LDA run on α-Ti (P63/mmc), (10-10) surface, 5.0 Å film finished: vacuum work function = 4.0 eV; vs lab value: Ti (P63/mmc): work function 4.1 eV (photoelectric)
PBEsol run on CuPt-ordered InGaSb₂ (No. 160) finished: E_form = -0.1 eV atom⁻¹
PW91 run on HfZrSi₂O₈ (No. 82), V_Si⁰ defect (site 1 of 2), 24-atom supercell finished: M_tot per cell = 4 Bohr magnetons, largest atomic spin magnetic moment = 0.586 Bohr magnetons
PET-OMAD-S (machine-learned potential) run on HgZnSe₂ (No. 156) finished: E_form = -0.4 eV atom⁻¹
PBE run on AgCuIn4 (I422), neutral In vacancy, 24-atom cell, from the pure elements (remark: doubtful: it includes the strain energy of another functional's geometry) finished: defect formation enthalpy ΔHf = 0.3 eV
PBE+D3(BJ) run on InSbTe3 (R3m), sheet, 3 layers finished: calculated Eg = 0.0 eV
r²SCAN run on CrGe₂Se₂S (No. 71) finished: E_form = -0.3 eV atom⁻¹
MACE-MPA-0 (machine-learned potential) run on GeO₂ (No. 141) finished: volume = 21 A^3/atom; vs lab value: GeO2 (P42/mnm): volume 9.26 Å³/atom (diffraction)
PBEsol run on In₂AsP (No. 115), V_In⁰ defect, 32-atom supercell finished: mean radial displacement of the defect's first coordination shell (positive outward) = -0.355 angstrom, largest host-atom relaxation distance = 0.469 angstrom
PBE run on WV3O8 (Pmmm) finished: E_form = -2.3 eV atom⁻¹
PBE run on rock salt LaSe (No. 225) finished: volume = 28 A^3/atom; vs lab value: volume 27.65 Å³/atom (diffraction)
PET-OMAD-S (machine-learned potential) run on TaBGe₂ (No. 156), Ga_Ge defect (7-fold site), substitution level 1/18 finished: substitutional energy = 0.0 eV
PBE run on Rb₄PdPtC₄(010) (No. 12), 10.7 Å thick film finished: E_vac − E_VBM = 1.9 eV
HSE06 run on NaBiS₂(11-20) (No. 166), 4.0 Å thick film finished: calculated lowest direct bandgap = 3.366 eV; vs lab value: NaBiS2 (alloy, Fm-3m): band gap 1.4 eV (nanostructure, optical absorption)
PBEsol run on Ba₂AlTaO₆ (No. 123), V_Al⁰ defect, 40-atom supercell finished: mean radial displacement of the defect's first coordination shell (positive outward) = 0.218 angstrom, largest host-atom relaxation distance = 0.220 angstrom
r²SCAN+rVV10 run on HfPt₃S₃Se₅ (No. 6), ultrathin sheet, number of layers: 2 (remark: doubtful) finished: E_vac − E_VBM = 5.6 eV